Simulation summary

| formula | space group | system | experiment | functional | result |
|---|---|---|---|---|---|
| tetragonal Cd₂HgSeTe₂ | No. 119 | - | - | GGA-PBEsol | lattice constant a 4.522 Å; lattice constant c 18.95 Å; density 6.510 g/cm³; mean distance to the nearest neighbour 2.737 Å |
| monoclinic Mo₂SiGe₃ | No. 6 | under biaxial strain of +1% in the (001) plane | - | r2SCAN meta-GGA | lattice constant a 6.341 Å; lattice constant b 3.462 Å; lattice constant c 8.493 Å; density 7.799 g/cm³; mean distance to the nearest neighbour 2.580 Å; shortest distance from Si to its first shell of neighbours 2.511 Å |
| tetragonal KLaTi₂O₆ | No. 123 | under biaxial strain of -2.4% in the (001) plane | - | GGA-PBE | lattice constant a 3.839 Å; lattice constant c 8.042 Å; density 5.180 g/cm³; mean distance to the nearest neighbour 2.100 Å; shortest distance from La to its first shell of neighbours 2.667 Å; longest distance from La to its first shell of neighbours 2.715 Å |
| zinc-blende gallium arsenide | - | uniaxial [111] strain of -1.5% | unstrained GaAs (zincblende, F-43m): a = 5.653 Å (table headed low temperature), density 5.32 g/cm³ (300 K) | GGA-PBE | lattice constant a 5.730 Å; density 5.109 g/cm³; mean distance to the nearest neighbour 2.467 Å; shortest distance from As to its first shell of neighbours 2.467 Å; longest distance from As to its first shell of neighbours 2.486 Å; mean transverse strain 0.288 % |
| triclinic Se₃As₂S₁₁ | No. 2 | - | - | PBE+D3(BJ) | lattice constant a 7.760 Å; lattice constant b 9.552 Å; lattice constant c 11.08 Å; density 3.422 g/cm³; mean distance to the nearest neighbour 2.196 Å; shortest distance from As to its first shell of neighbours 2.139 Å |
| tetragonal Cu₂HgSiSe₄ | No. 82 | - | Cu2HgSiSe4 (wurtz-stannite, Pmn21): density 6.248 g/cm³ (300 K, X-ray) | GGA-PBE | lattice constant a 5.719 Å; lattice constant c 11.48 Å; density 5.943 g/cm³; mean distance to the nearest neighbour 2.416 Å |
| monoclinic Ca₂Eu₂In₃Ge₄ | No. 12 | - | - | PBE+U | lattice constant a 17.16 Å; lattice constant b 4.556 Å; lattice constant c 7.622 Å; β of the conventional cell 106.8 ° |
| hexagonal Y₂VP₂O₂ | No. 187 | under an applied pressure of 2.5 GPa | - | GGA-PBE | lattice constant a 3.808 Å; lattice constant c 9.595 Å; density 4.447 g/cm³; mean distance to the nearest neighbour 2.246 Å; mean distance from the P site to its first shell of neighbours 2.694 Å |
| ZnTe | F-43m | - | a = 6.101 Å, density 5.7 g/cm³ (300 K) | GGA-PBE | lattice constant a 6.177 Å; density 5.439 g/cm³; mean distance to the nearest neighbour 2.675 Å; shortest distance from Zn to its first shell of neighbours 2.675 Å; longest distance from Zn to its first shell of neighbours 2.675 Å |
| orthorhombic nickel monosilicide | No. 62 | under biaxial strain of +1% in the (001) plane | NiSi (Pnma): a = 5.18, b = 3.34, c = 5.62 Å (diffraction, on the paper's own axes); unstrained NiSi (B31 (MnP type), Pnma): density 5.86 g/cm³ | GGA-PBE | lattice constant a 5.249 Å; lattice constant b 3.372 Å; lattice constant c 5.588 Å; density 5.828 g/cm³; mean distance to the nearest neighbour 2.296 Å; shortest distance from Ni to its first shell of neighbours 2.296 Å |
| hexagonal TlGeN₂ | No. 194 | under an applied pressure of 6 GPa | - | GGA-PBEsol | lattice constant a 3.441 Å; lattice constant c 11.74 Å; density 8.419 g/cm³; mean distance to the nearest neighbour 1.888 Å; shortest distance from Tl to its first shell of neighbours 2.315 Å; longest distance from Tl to its first shell of neighbours 2.315 Å |
| orthorhombic Sr₃P₄ | No. 43 | uniaxial [001] strain of +1.5% | Sr3P4 (Fdd2): a = 14.3, b = 17.372, c = 5.839 Å (on the paper's own axes) | GGA-PBEsol | lattice constant a 14.12 Å; lattice constant b 17.14 Å; lattice constant c 5.880 Å; density 3.612 g/cm³; mean distance to the nearest neighbour 2.577 Å; shortest distance from P to its first shell of neighbours 2.234 Å |
| orthorhombic LiBiTeO₆ | No. 74 | under biaxial strain of +1% in the (001) plane | - | r2SCAN meta-GGA | lattice constant a 7.353 Å; lattice constant b 7.414 Å; lattice constant c 10.31 Å; density 5.195 g/cm³; mean distance to the nearest neighbour 2.012 Å; shortest distance from O to its first shell of neighbours 1.912 Å |
| cubic KHgCl₃ | No. 221 | under an applied pressure of 0.5 GPa | - | r2SCAN meta-GGA | lattice constant a 5.251 Å; density 3.969 g/cm³; mean distance to the nearest neighbour 2.843 Å; shortest distance from Cl to its first shell of neighbours 2.625 Å; longest distance from Cl to its first shell of neighbours 2.625 Å; change in volume -1.389 % |
| rhombohedral PbTiCSe | No. 160 | - | - | rev-vdW-DF2 | lattice constant a 3.798 Å; lattice constant c 23.63 Å; density 5.839 g/cm³; mean distance to the nearest neighbour 2.162 Å; shortest distance from Ti to its first shell of neighbours 1.850 Å; longest distance from Ti to its first shell of neighbours 1.850 Å |
| α-sodium disulfide | - | uniaxial [1-100] strain of -3% | unstrained NaS (α, Na2O2 type, P-62m): density 2.01 g/cm³; unstrained NaS (P-62m): a = 7.629, c = 5.394 Å (X-ray rotation and powder photographs) | GGA-PBE | lattice constant a 7.522 Å; lattice constant c 5.405 Å; density 2.030 g/cm³; mean distance to the nearest neighbour 2.513 Å; shortest distance from Na to its first shell of neighbours 2.828 Å; longest distance from Na to its first shell of neighbours 2.966 Å |
| orthorhombic TiTaAl₆ | No. 65 | under biaxial strain of +1.5% in the (001) plane | - | DFT-LDA | lattice constant a 5.435 Å; lattice constant b 8.615 Å; lattice constant c 5.338 Å; density 5.192 g/cm³; mean distance to the nearest neighbour 2.664 Å; shortest distance from Ta to its first shell of neighbours 2.669 Å |
| monoclinic Ga₅AlP₅As | No. 8 | under biaxial strain of -1% in the (001) plane | - | DFT-LDA | lattice constant a 12.82 Å; lattice constant b 3.793 Å; lattice constant c 10.97 Å; density 4.187 g/cm³; mean distance to the nearest neighbour 2.289 Å; shortest distance from Al to its first shell of neighbours 2.363 Å |
| monoclinic Co₅Ni | No. 10 | under biaxial strain of +0.75% in the (001) plane | - | GGA-PBEsol | lattice constant a 4.284 Å; lattice constant b 2.460 Å; lattice constant c 5.971 Å; density 9.325 g/cm³; mean distance to the nearest neighbour 2.437 Å; shortest distance from Co to its first shell of neighbours 2.431 Å |
| tetragonal Tb₂Mn₆P₅ | No. 139 | - | - | GGA-PBE | lattice constant a 3.817 Å; lattice constant c 25.26 Å |
| Pb2AlNbO6 | P4/mmm | - | - | GGA-PBE | lattice constant a 3.986 Å; lattice constant c 7.899 Å; density 8.338 g/cm³; mean distance to the nearest neighbour 2.108 Å; shortest distance from Al to its first shell of neighbours 1.952 Å; longest distance from Al to its first shell of neighbours 1.993 Å |
| Cd2AsBr | P3m1 | -0.5% biaxial strain in the (0001) plane | - | GGA-PBEsol | lattice constant a 4.421 Å; lattice constant c 7.163 Å; density 5.200 g/cm³; mean distance to the nearest neighbour 2.624 Å; shortest distance from Cd to its first shell of neighbours 2.537 Å; longest distance from Cd to its first shell of neighbours 2.560 Å |
| Ti2SiGeN4O2 | P1 | +1% biaxial strain in the (001) plane | - | GGA-PBEsol | lattice constant a 5.216 Å; lattice constant b 5.724 Å; lattice constant c 5.653 Å; density 3.159 g/cm³; mean distance to the nearest neighbour 1.759 Å; shortest distance from Si to its first shell of neighbours 1.651 Å |
| rhombohedral GeSiCSn | No. 160 | uniaxial [0001] strain of +2% | - | GGA-PBEsol | lattice constant a 3.714 Å; lattice constant c 18.73 Å; density 5.154 g/cm³; mean distance to the nearest neighbour 2.103 Å; shortest distance from Si to its first shell of neighbours 1.903 Å; longest distance from Si to its first shell of neighbours 1.903 Å |